{"formula": "Ti2HfCN2", "sg": "I4mm", "case": "-2.4% biaxial strain in the (001) plane", "xc": "PET-MAD-S 1.6 (machine-learned potential)", "energy relative to the unstrained cell [meV/atom]": 26.04, "mean in-plane stress, positive in tension [GPa]": -17.44}
{"formula": "Ta₂O₅ (tantala)", "sg": "Cmmm", "case": "at 2.5 GPa", "xc": "HSE06@PBE", "calculated smallest direct gap [eV]": 4.585, "expt.": "Ta2O5 (Amm2) at ambient pressure: band gap 4.0 eV (powder, diffuse reflectance)"}
{"formula": "GeInSbSe₄", "sg": "I4̄m2", "xc": "PW91", "density of states within about 0.2 eV of the Fermi level [states/eV per atom]": 0.230}
{"formula": "Sc₄CN₃", "sg": "Pm3̄m", "xc": "LDA", "Poisson's ratio (Hill average)": 0.213, "longitudinal speed of sound in a polycrystal [km/s]": 9.649, "transverse speed of sound in a polycrystal [km/s]": 5.824, "elastic Debye temperature [K]": 857.5}
{"formula": "Cu₂Hg", "sg": "P3̄m1", "xc": "LAK", "density of states within about 0.2 eV of the Fermi level [states/eV per atom]": 0.282}
{"formula": "rock-salt lead selenide", "case": "at 4 GPa", "xc": "LDA", "volume [Å³ per atom]": 26, "expt.": "PbSe (Fm-3m) at ambient pressure: volume 28.71 Å³/atom (diffraction)"}
{"formula": "cubic SrTiO3", "sg": "Pm-3m", "case": "-4.5% biaxial strain in the (111) plane, other dimensions held", "xc": "r2SCAN", "mean distance to the nearest neighbour [Å]": 2.044, "shortest distance from Sr to its first shell of neighbours [Å]": 2.638, "longest distance from Sr to its first shell of neighbours [Å]": 2.722}
{"formula": "ordered Sc₀.₅Al₀.₅N", "sg": "C2/m", "case": "under uniaxial strain of -2% in the [001] direction", "xc": "HSE06", "calculated band gap [eV]": 1.8}